Simulation summary

* SnGeSe$_2$ in No. 36, (110) slab, t$_{film}$ = 8.3 Å: HSE06@PBE IP 4.87 eV
* silicon(IV) oxide in No. 33, (010) slab, t$_{film}$ = 7.0 Å: r2SCAN meta-GGA IP 8.31 eV; vs expt.: SiO2 (amorphous): ionisation energy = 9.4 eV
* Na$_3$LiS$_4$ in No. 187, (11$\bar{2}$0) slab, t$_{film}$ = 10.8 Å: DFT (PBEsol) IP 4.19 eV
* BSbO4 in I41/amd, (110) surface, 8.9 Å film: r2SCAN+D3(BJ)-ATM IP 8.50 eV
* WZ aluminium arsenide, (11$\bar{2}$0) slab, t$_{film}$ = 10.0 Å: rSCAN IP 5.77 eV; vs expt.: AlAs (F-43m): ionisation energy = 6 eV
* ScAlN$_2$ in No. 123, (110) slab, t$_{film}$ = 10.7 Å: r2SCAN meta-GGA IP 3.75 eV
* In$_2$Ga$_2$Se$_3$Te in No. 6, two-dimensional structure, 2L: PBEsol+D3(BJ) (remark: doubtful) IP 5.14 eV
* tetragonal strontium titanium oxide, (100) slab, t$_{film}$ = 8.2 Å: DFT-LDA IP 6.54 eV; vs expt.: SrTiO3 (cubic perovskite, Pm-3m): ionisation energy = 7.5 eV ((001) face, photoelectron spectroscopy)